Calculated properties

Fe4Pd [R-3m, rhombohedral] by MACE-MPA-0 (machine-learned potential) => bulk modulus K 161 GPa
MgCd2ZnTe4 [Pm, monoclinic] by DFT-PBEsol => bulk modulus K 42 GPa
bct Si [I4/mmm] by DFT (LDA) => bulk modulus K 88 GPa [measured: Si (Fd-3m): bulk modulus = 98.8 GPa (300 K)]
HfZrN2 [P4/mmm, tetragonal] by PET-OMat-S (machine-learned potential) => bulk modulus K 247 GPa
NbMo2 [I4/mmm, tetragonal] by PET-OMAD-S (machine-learned potential) => bulk modulus K 224 GPa
galena (lead sulphide) [Fm-3m, cubic] by DFT-r2SCAN => bulk modulus K 61 GPa [measured: bulk modulus = 51 GPa (alpha, rock salt (B1), angle-dispersive powder XRD in DAC)]
Na2Cd3Te4 [P-43m] by DFT-PBEsol => bulk modulus K 29 GPa
NiCd3 [Pm-3m], on the lattice of PdCd3 by DFT-PBEsol => bulk modulus K 74 GPa
NbWMoSi6 [Fmm2, orthorhombic] by MACE-MPA-0 (machine-learned potential) => bulk modulus K 257 GPa
NiAgSe2S2 [P2/m] by PET-OMat-S (machine-learned potential) => bulk modulus K 72 GPa
Fe2CoMn [R3m, rhombohedral] by PET-OMat-S (machine-learned potential) => bulk modulus K 122 GPa
LiIrIn2 [Fm-3m, cubic] by DFT-PBEsol => bulk modulus K 120 GPa
In4NP3 [R3m, rhombohedral] by PET-MAD-S 1.6 (machine-learned potential) => bulk modulus K 75 GPa
CuAu-ordered InGaSb2 by DFT-PBEsol => bulk modulus K 48 GPa
Mn4CoPtNi2 [P4mm] by PET-OMat-S (machine-learned potential) => bulk modulus K 160 GPa
HfTaB2 [P4/mmm] by MACE-MPA-0 (machine-learned potential) => bulk modulus K 222 GPa